DFT results

* YScPd intermetallic (space group P31m), neutral palladium monovacancy (VPd) (9-fold site), 27-atom supercell, referenced to the pure elements: HSE06 (remark: doubtful: it includes the strain energy of another functional's geometry) formation enthalpy 3.68 eV
* La2Y2PtCu3 intermetallic (space group Pmm2): LDA near-Fermi-level density of states (DOS, window half-width ≈ 0.4 eV) 0.884 states/eV per atom
* MgIrCu2 intermetallic (space group P4/mmm), neutral oxygen interstitial (O_i), 32-atom supercell: PBEsol near-Fermi-level density of states (DOS, window half-width ≈ 0.4 eV) 0.470 states/eV per atom
* Co6CuAg intermetallic (space group Pmm2): r2SCAN total magnetic moment per atom 1.42 Bohr magnetons per atom
* TiNbCo2Al10 (space group I4/mmm): r²SCAN-L near-Fermi-level density of states (DOS, window half-width ≈ 0.4 eV) 0.448 states/eV per atom
* FeIr2 intermetallic (space group P-3m1), (11-20) face, 4.0 Å thick film: PBEsol γ_surf 3.15 J m⁻²
* stannite copper cadmium germanium selenide: HSEsol+SOC (remark: doubtful) calculated widest band gap in the vicinity of the Fermi level 0.836 eV [measured: band gap = 1.2 eV (tetragonal stannite, single crystal, 300 K, optical absorption)]
* In3AlN3P (space group Cm), (010) surface, 7.1 Å film: LAK (remark: doubtful: it includes the strain energy of another functional's geometry) γ_surf 1.13 J m⁻²
* DyZnAl (space group P-62m): PBEsol formation enthalpy -0.44 eV per atom
* Ba2MgSbO6 (space group Fm-3m), neutral native oxygen interstitial (O_i), 30-atom supercell: r2SCAN near-Fermi-level density of states (DOS, window half-width ≈ 0.4 eV) 0.547 states/eV per atom
* ZrRuNiIn intermetallic (space group F-43m), substitutional vanadium on the zirconium site, 1-in-8 replacement: r2SCAN near-Fermi-level density of states (DOS, window half-width ≈ 0.4 eV) 0.702 states/eV per atom
* ThRuSi3 (space group I4mm), neutral H interstitial, 25-atom cell, from the pure elements: PET-OMat-S (machine-learned potential) formation enthalpy 0.42 eV
* Pd2Cu3Ga8 intermetallic (space group Cmmm), substitutional silicon on the gallium site (SiGa) (next to 4 Cu, 4 Ga and 2 Pd), 1-in-16 replacement: HSE06 substitution energy E_sub 0.45 eV
* Cu2HfS3 (copper hafnium sulfide) (space group P21/m): B1WC median photon energy of the optical transitions 5.203 eV
* Y2ScInN4 (yttrium scandium indium nitride) (space group Pmm2), substitutional carbon on the nitrogen site (CN) (next to 3 In, 2 Sc and 1 Y), 1-in-16 replacement: PET-MAD-S 1.6 (machine-learned potential) substitution energy E_sub 3.13 eV
* CdHg2Zn2Se5 (cadmium mercury zinc selenide) (space group Imm2), (010) face, 8.3 Å thick film: HSE06 calculated band gap Eg 1.67 eV
* Li2PbGeCl6 (space group R3): r2SCAN average volume per atom 24.6 Å³/atom
* NbWTi2O8 (niobium tungsten titanium oxide) (space group Cmm2), neutral niobium antisite on the titanium site (NbTi) (site 2 of 2), 24-atom supercell, referenced to the pure elements: PBEsol formation enthalpy 1.39 eV
* Ti6Ga2C (titanium gallium carbide) (space group Fm-3m): HISS near-Fermi-level density of states (DOS, window half-width ≈ 0.4 eV) 0.433 states/eV per atom, spin polarization P close to the Fermi level -2.02 %, largest on-site spin moment 0.756 μB
* PdIn2 intermetallic (space group I4/mcm): MACE-MPA-0 (machine-learned potential) K0 67 GPa
* ThCr2Si2-type BaRu2As2 (space group I4/mmm), substitutional zinc on the arsenic site (ZnAs), x_Zn = 25%: LDA near-Fermi-level density of states (DOS, window half-width ≈ 0.4 eV) 0.554 states/eV per atom
* AgCu9 intermetallic (space group Pmmm): r²SCAN+rVV10 formation enthalpy 0.04 eV per atom
* strontium tin oxide (space group Imma), substitutional carbon on the oxygen site (CO) (3-fold site), 1-in-18 replacement: PBEsol calculated widest band gap in the vicinity of the Fermi level 1.185 eV, calculated HOMO-LUMO energy gap ΔEHL 1.185 eV [measured: undoped SrSnO3 (orthorhombic perovskite, Pnma): band gap = 4.27 eV (indirect)]
* rubidium cobalt trichloride (space group P63/mmc), substitutional copper on the cobalt site (CuCo), 1-in-6 replacement: PBEsol substitution energy E_sub 0.23 eV
* Li4CuNBr2 (space group Immm), (100) face, 7.3 Å thick film: PET-OMAD-S (machine-learned potential) γ_surf 0.80 J m⁻²
* NaO2Cl (space group C2/c), (100) face, 5.8 Å thick film: LDA IP 5.36 eV
* Ba2SrCaSe3S (space group P1): PET-MAD-S 1.6 (machine-learned potential) average volume per atom 31.5 Å³/atom
* half-Heusler VRuSb (space group F-43m): LDA+U calculated widest band gap in the vicinity of the Fermi level 0.637 eV, calculated HOMO-LUMO energy gap ΔEHL 0.637 eV
* GdCuOSe (space group P4/nmm), (100) face, 5.8 Å thick film: PBEsol mean nearest-neighbour (NN) spacing 2.263 Å, slab thickness between the outermost nuclei 4.359 Å, minimum interatomic distance 2.147 Å
* BaSrAl4O8 (space group Imm2): rSCAN (remark: doubtful: it includes the strain energy of another functional's geometry) formation enthalpy -3.33 eV per atom
* La2O (lanthanum oxide) (space group P4/mmm), (110) face, 7.7 Å thick film: HSE06 (remark: doubtful) near-Fermi-level density of states (DOS, window half-width ≈ 0.2 eV) 0.690 states/eV per atom
* Cs2TlVSe4 (space group I-42m), (100) surface, 12.7 Å film: r²SCAN+D3(BJ) E_vac − E_CBM 3.79 eV